Computed values

| formula | symmetry | case | lab value | functional | remark | magnetization M [Bohr magnetons per atom] |
|---|---|---|---|---|---|---|
| Mn2Fe2Pt3 | Imm2 | - | - | DFT (r2SCAN) | doubtful: it relaxed to a cell whose proportions differ from the given one's by over 8% | 2.05 |
| YZr2Co4Zn | R-3m | - | - | DFT (PBEsol) | - | 0.14 |
| MnFeCd | Pnma | in the unit cell of MnFeGa | - | hybrid DFT (HSE06) | - | 2.35 |
| CoRu2Sb | Fm-3m | biaxial ε_∥ = +3%, (111) plane | - | WC | - | 0.68 |
| RbCrI3 | C2/m | spins ferromagnetic | - | HLE16 | - | 0.80 |
| MnAu8Cu2 | C2/m | biaxial ε_∥ = +0.75%, (100) plane | - | DFT (r2SCAN) | - | 0.39 |
| Mn2AlB2 MAB phase | - | uniaxial strain ∥ [001]: +2% | - | rVV10 | - | 0.17 |
| HfFeAs | P-62m | - | - | DFT (r2SCAN) | not the ground state | 0.50 |
| CoPt3 | Pm-3m | uniaxial strain ∥ [110]: +1.5% | unstrained Co0.25Pt0.75 (Pm-3m): saturation moment per atom = 0.7 μB | BEEF-vdW | doubtful | 0.78 |
| La3Mn2N3P2 | I4/mmm | - | - | MS-PBEl | - | 0.37 |
| MnV2B4 | Immm | in the unit cell of MnFe2B4 | - | r2SCAN+rVV10 | - | 0.27 |
| VNi3Se4 | Ima2 | - | - | DFT (PBEsol) | - | 0.06 |
| CuAu-I-type PtMn | - | uniaxial strain ∥ [100]: +1.5% | - | DFT (PBEsol) | - | 0.00 |
| Fe3B | I-42m | biaxial ε_∥ = -3.6%, (100) plane | - | DFT (r2SCAN) | - | 1.62 |
| MnRu | Pm-3m | - | - | DFT (r2SCAN) | - | 1.56 |
| Cr4AgZnS8 | F-43m | - | - | DFT (PBEsol) | - | 0.79 |
| Ag2MoBr6 | R-3 | - | - | BEEF-vdW | - | 0.22 |
| Sc2MnZrO6 | R3 | in the unit cell of Sc2MnTiO6 | - | BEEF-vdW | - | 0.50 |
| Fe5PdNi6 | Cmmm | - | - | DFT (LDA) | - | 1.44 |
| TiVF6 | I4/mmm | on the lattice of ZrVF6 | - | DFT (PBEsol) | - | 0.00 |
| Co4AgAl5 | P4/mmm | - | - | DFT (r2SCAN) | - | 0.09 |
| CuCo5 | Cmmm | (100) in-plane biaxial strain of +2.25%, no out-of-plane cell relaxation | - | DFT (PBEsol) | - | 1.37 |
| NpS | Fm-3m | - | - | hybrid DFT (HSE06) | doubtful: the cells may be in different spin or electronic states, so their differences needn't come from the stated change | 2.00 |
| Ga4Fe4C | I4/mmm | - | - | MVS | - | 0.68 |